compound	space group	case	lab value	theory	remark	highest Γ-point phonon frequency [cm-1]
L12-ordered Au₃Cu	-	+2% uniaxial strain along [001], other dimensions held	-	PBEsol	without LO-TO splitting	160
Al₂AsSb	R3m	-	-	PET-MAD-S 1.6 (machine-learned potential)	without LO-TO splitting	351
BiNaO₂	P2₁/m	-	-	PBE	without LO-TO splitting	503
B2 MnPt	Pm3̄m	at 10 GPa	-	PBE	without LO-TO splitting	218
Bi₂O₂Se (bismuth oxyselenide)	I4/mmm	+1.2% biaxial strain in the (110) plane	-	PBEsol	without LO-TO splitting	439
Ni2PdCuSn4	P2/m	-	-	SevenNet-l3i5 (machine-learned potential)	without LO-TO splitting	247
zinc blende GeSn	-	-	-	LDA	without LO-TO splitting	232
ZrTiO₄ (zirconium titanate)	I4̄m2	+1% uniaxial strain along [110]	unstrained ZrTiO4 (zirconium titanate, Zr/Ti disordered, Pbcn): highest zone-centre phonon = 790 cm⁻¹ (powder, Raman spectroscopy)	rigid-ion Morse (force field)	without LO-TO splitting	932
beta-hafnium nitride chloride	-	+0.5% biaxial strain in the (0001) plane	unstrained HfNCl (R-3m): highest zone-centre phonon = 633 cm⁻¹ (Raman spectroscopy)	PBE+D3(BJ)	without LO-TO splitting	618
CdHgTe₂	P3m1	-1% biaxial strain in the (0001) plane	-	Stillinger-Weber (force field)	without LO-TO splitting	200
CdZnTe2	P-4m2	-0.8% uniaxial strain along [001]	-	PBE	without LO-TO splitting	157
TiSi (titanium monosilicide)	Cmmm	+1.5% biaxial strain in the (001) plane	-	PET-OMAD-S (machine-learned potential)	without LO-TO splitting	364